TM predicts that the (110) facet of ordered RuGe0.5Si0.5 [Fm-3m] (slab thickness = 6.3 Å) has a theoretical E_g of 0.00 eV. As measured, bulk RuGe0.5Si0.5 (alloy, P213) has a band gap of 0.2 eV (electrical transport).
HSE gives the (110) facet of Sc3CoZn2 [P4/mmm] (slab thickness = 9.0 Å) a theoretical E_g of 0.00 eV.
GGA-PBEsol gives the (10-11) facet of MgHfO3 [R-3] (slab thickness = 8.7 Å) a theoretical E_g of 3.58 eV.
GGA-PBEsol predicts that the (100) surface of Na2CdGeO4 [I-4] (7.7 Å film) has a theoretical E_g of 1.70 eV.